Computed values

LaAlGe (space group #109) was studied in HSE06 + spin-orbit coupling, where its undoped Seebeck coefficient with scattering by density of states (300 K) equals 24 μV/K, its undoped Seebeck coefficient with scattering by density of states (600 K) equals 22 μV/K and its undoped Seebeck coefficient with scattering by density of states (900 K) equals 19 μV/K. CdCl2-type CdBr2 (space group #166) was studied in r2SCAN and r2SCAN+rVV10, where its electronic permittivity equals 3.83, its ionic permittivity equals 3.57, its refractive index equals 1.96, its birefringence equals 0.158, its reflectance below the gap equals 0.105 and its electronic polarisability equals 10.0 Å³ per formula unit. Measurements on it find a refractive index of 2.027 (at 589 nm, middle principal value). Within r2SCAN, BaCuCrSe3 (space group #11) (temp. 600 K) is found to have a cubic forces at classical thermal displacements percent of harmonic of 28, a four phonon percent of heat carrying phonons scattering of 12 and a tunnelling percent of conductivity of 15. AsO2 (space group #2) (temp. 600 K) was studied in r2SCAN+rVV10, where its median free path (heat carriers) equals 16 nm, its median speed (heat carriers) equals 2.4 km/s and its median lifetime (heat carriers) equals 6.1 ps. Cu2CrS4 (space group P-42m) was studied in r2SCAN+rVV10, where its highest phonon frequency equals 491 cm-1, its highest longitudinal phonon frequency at gamma equals 491 cm-1, its mean phonon frequency equals 249 cm-1, its Debye temperature of the mean phonon frequency equals 477 K, its widest phonon gap equals 86 cm-1 and its zero point energy equals 46.2 meV/atom. Within r2SCAN, AlTa(PO4)2(SO4) (space group Cc) is found to have a volume of 13.2 Å³ per atom. Within r2SCAN, petedunnite (CaZnSi2O6) is found to have a highest phonon frequency of 1143 cm-1, a highest longitudinal phonon frequency at gamma of 1124 cm-1, a mean phonon frequency of 457 cm-1, a Debye temperature of the mean phonon frequency of 877 K, a widest phonon gap of 156 cm-1 and a zero point energy of 85.0 meV/atom. IrAl3 (space group #194) (temp. 600 K) was studied in r2SCAN, where its median free path (heat carriers) equals 5.7 nm, its median speed (heat carriers) equals 2.7 km/s and its median lifetime (heat carriers) equals 2.2 ps. Within r2SCAN+U, Sr2NiO4 (space group #227) is found to have a highest mode slope of 8.9 cm-1/GPa, a highest mode Gruneisen parameter of 1.59, a least Gruneisen parameter of modes from 50 cm-1 of 0.75 and a bulk modulus of 103 GPa. Within r2SCAN, LaPtSbO6 (space group P312) is found to have a refractive indices for light polarised (across c) of 2.196 and a refractive indices for light polarised (along c) of 1.984. Within r2SCAN+rVV10, Cu2HgSnTe3S (space group #8) is found to have a vibrational free energy (50 K) of 22 meV/atom, a vibrational free energy (100 K) of 15 meV/atom, a vibrational free energy (200 K) of -13 meV/atom, a vibrational free energy (298 K) of -52 meV/atom, a vibrational free energy (600 K) of -216 meV/atom and a vibrational free energy (1000 K) of -493 meV/atom. Within r2SCAN+rVV10, Sr3AlAs3 (space group #64) is found to have a volume of 28.4 Å³ per atom. Experiment gives it a volume of 28.48 Å³/atom (200 K, diffraction). ScRu3C (space group #221) was studied in r2SCAN, where its electron phonon coupling lambda equals 0.22, its three lowest branches share of lambda equals 25 %, its superconducting temperature equals 0.00 K, its superconducting temperature anisotropic equals 0.00 K, its Sommerfeld coefficient with phonon enhancement equals 6.2 mJ/(K² mol of formula units) and its states of both spins at Fermi level equals 0.43 per eV per atom. Within r2SCAN + spin-orbit coupling, holes in ScRh3C (space group Pm-3m) (remark: The undoped crystal's own electrons and holes change the coefficient by 10 μV/K or more up to 10²⁰ per cm³ at 300 K, up to 10²¹ at 600 K and up to 10²¹ at 900 K, and the second set's often at heavier doping and lower temperature too. Those values hang on the overlap, and on giving electrons and holes the same relaxation time. r2SCAN can close a real gap. HSE06 gives these bands no gap) is found to have a Seebeck coefficient at 300 K (doping 1e+18 per cm³) of 2 μV/K, a Seebeck coefficient at 300 K (doping 1e+19 per cm³) of 4 μV/K, a Seebeck coefficient at 300 K (doping 1e+20 per cm³) of 32 μV/K and a Seebeck coefficient at 300 K (doping 1e+21 per cm³) of 91 μV/K. Within r2SCAN, Sr2Al2SiO7 (space group #4) is found to have a largest shear thickness coupling k2 of 1.4 %, a largest clamped film e31f of 0.27 C/m² and a largest harvesting figure of 1.0 GPa. Gd3NbO7 (space group #62) was studied in r2SCAN, where its mean phonon frequency (Gd) equals 131 cm-1, its mean phonon frequency (Nb) equals 257 cm-1 and its mean phonon frequency (O) equals 401 cm-1. LiZnPS4 (space group #82) (temp. 600 K) was studied in r2SCAN, where its frequency below which heat is carried (50%) equals 42 cm-1 and its frequency below which heat is carried (90%) equals 73 cm-1. Cu3(PO4)2 (space group P-1) was studied in r2SCAN, where its isochoric specific heat at 298 K equals 0.573 J/(g K). CsLa2CuSe4 (space group #63) (temp. 300 K) was studied in r2SCAN+rVV10, where its lattice thermal conductivity within one 100 nm grain (a) equals 1.9 W/(m K), its lattice thermal conductivity within one 100 nm grain (b) equals 1.0 W/(m K) and its lattice thermal conductivity within one 100 nm grain (c) equals 1.2 W/(m K). Within r2SCAN+U, CaCrP2O7 (space group #2) (temp. 600 K) is found to have a median free path (heat carriers) of 6.0 nm, a median speed (heat carriers) of 3.1 km/s and a median lifetime (heat carriers) of 1.8 ps. Within r2SCAN, Rh2O3 (space group R-3c) is found to have a mean on site force constant (Rh) of 466 N/m and a mean on site force constant (O) of 266 N/m. Within r2SCAN, Sr2LaNbN4 (space group #31) (temp. 300 K) is found to have a median free path (heat carriers) of 59 nm, a median speed (heat carriers) of 2.6 km/s and a median lifetime (heat carriers) of 20 ps. Within r2SCAN+U, MgV2O4 (space group #8) is found to have a vibrational free energy (50 K) of 72 meV/atom, a vibrational free energy (100 K) of 72 meV/atom, a vibrational free energy (200 K) of 66 meV/atom, a vibrational free energy (298 K) of 53 meV/atom, a vibrational free energy (600 K) of -20 meV/atom and a vibrational free energy (1000 K) of -172 meV/atom. CoPtIrO6 (space group #163) was studied in r2SCAN+U, where its rms displacement along one axis at 298 K (Co) equals 0.074 Å, its rms displacement along one axis at 298 K (Pt) equals 0.056 Å, its rms displacement along one axis at 298 K (Ir) equals 0.057 Å and its rms displacement along one axis at 298 K (O) equals 0.076 Å. zircon-type TbPO4 (temp. 300 K) was studied in r2SCAN, where its median free path (heat carriers) equals 74 nm, its median speed (heat carriers) equals 3.5 km/s and its median lifetime (heat carriers) equals 21 ps. Y3Si6N11 (space group #100) was studied in r2SCAN, where its highest phonon frequency equals 1214 cm-1, its highest longitudinal phonon frequency at gamma equals 1214 cm-1, its mean phonon frequency equals 526 cm-1, its Debye temperature of the mean phonon frequency equals 1008 K, its widest phonon gap equals 92 cm-1 and its zero point energy equals 97.7 meV/atom. Within r2SCAN + spin-orbit coupling, electrons in RbAu3Se2 (space group P-3m1) is found to have a Seebeck coefficient at 900 K (doping 1e+18 per cm³) of -617 μV/K, a Seebeck coefficient at 900 K (doping 1e+19 per cm³) of -421 μV/K, a Seebeck coefficient at 900 K (doping 1e+20 per cm³) of -239 μV/K and a Seebeck coefficient at 900 K (doping 1e+21 per cm³) of -108 μV/K. Sm3BeCrS7 (space group #173) (temp. 300 K) was studied in r2SCAN, where its median speed (heat carriers along the best direction) equals 2.1 km/s and its median lifetime (heat carriers along the best direction) equals 15 ps. Within r2SCAN+rVV10, RbCaAs (space group #129) is found to have a rms displacement at 298 K (Rb, c) of 0.147 Å, a rms displacement at 298 K (Rb, perpendicular to c) of 0.202 Å, a rms displacement at 298 K (Ca, c) of 0.137 Å, a rms displacement at 298 K (Ca, perpendicular to c) of 0.105 Å, a rms displacement at 298 K (As, c) of 0.125 Å and a rms displacement at 298 K (As, perpendicular to c) of 0.114 Å. Within r2SCAN + spin-orbit coupling, n-type conduction in KCd(CO3)F (space group #188) is found to have a highest power factor over relaxation time (300 K) of 3.1 ×10¹⁰ W/(m K² s), a highest power factor over relaxation time (600 K) of 8.8 ×10¹⁰ W/(m K² s) and a highest power factor over relaxation time (900 K) of 16 ×10¹⁰ W/(m K² s). Within r2SCAN + spin-orbit coupling, holes in DyTiO3Cl (space group #12) is found to have a Seebeck coefficient at 300 K (doping 1e+18 per cm³) of 742 μV/K, a Seebeck coefficient at 300 K (doping 1e+19 per cm³) of 544 μV/K, a Seebeck coefficient at 300 K (doping 1e+20 per cm³) of 346 μV/K and a Seebeck coefficient at 300 K (doping 1e+21 per cm³) of 152 μV/K. Within PBEsol + spin-orbit coupling, YZnSn2 (space group P4/nmm) is found to have a highest phonon energy of 24 meV.